Calculated properties

| crystal | symmetry | case | theory | remark | result | experiment |
|---|---|---|---|---|---|---|
| Al7InN8 | Cm | - | DFT (r2SCAN) | - | cell volume per atom 11 Å^3/atom | - |
| Cu2MgGeTe4 | I-42m | - | DFT (PBEsol) | with PBEsol standing in | mean ²⁵Mg magnetic shielding σ_iso 488.4 ppm | - |
| GaZrCu2 | Fm-3m | spin-orbit: if heavy | linear response in r2SCAN | - | λ 0.48 | - |
| Mo6TiFe2Rb2O24 | P-1 | - | r2SCAN+U | - | magnetic moment 0.0 μB/atom | - |
| NbInSr2O6 | P21/c | - | Boltzmann equation in the hybrid HSE06 | - | κC/(κP + κC) at 300 K (phonon BTE, HSE06) 14.16 %; κL anisotropy (max/min) at 300 K from the HSE06 phonon BTE 1.09; min. principal κL (300 K, BTE, HSE06) 3.50 W/mK; HSE06-BTE average phonon linewidth normalized by frequency at 300 K 3.15 %; κl,avg (HSE06, T = 300 K) 3.66 W/mK | - |
| L12 Sn3La | - | - | r2SCAN+rVV10 | - | cell volume per atom 27 Å^3/atom | volume 27.17 Å³/atom (diffraction) |
| ScTbTe | P4/nmm | - | DFT (PBEsol) | - | mass per unit volume 7.57 g cm⁻³; energy above the lowest-energy combination of other phases -30 meV atom⁻¹; N(EF) 0.69 per eV per atom | - |
| Cu2SiS3 | P21/c | - | PBEsol, quasi-harmonic to first order | - | αc (300 K, PBEsol) 17.6 ×10⁻⁶ K⁻¹ | - |
| V2Ti3Ge3 | P63/mcm | (10-12) slab | DFT (r2SCAN) | - | E_surf 2.0 J m-2 | - |
| Sc2SrF8 | C2/m | (100) slab | DFT (r2SCAN) | - | E_surf 0.5 J m-2 | - |
| BiCa2 | I4/mmm | - | r2SCAN+rVV10 | - | mass per unit volume 4.91 g cm⁻³; energy above the lowest-energy combination of other phases -6 meV atom⁻¹; E_coh per atom 3.26 eV per atom | - |
| Au3NiLa3 | R-3 | - | r2SCAN+rVV10 | - | heat of formation -0.7 eV per atom | - |
| Be2Ac2O5 | C2/c | (100) slab | DFT (r2SCAN) | - | E_surf 1.1 J m-2 | - |
| PbSc2Te4 | C2/m | - | hybrid DFT (HSE06) | - | calculated electronic band gap 0.8 eV | - |
| CdAg6Li | P4/mmm | - | DFT (r2SCAN) | - | magnetic moment 0.0 μB/atom | - |
| ScPb2SbO6 | C2/c | - | hybrid DFT (HSE06) | - | calculated electronic band gap 3.9 eV | - |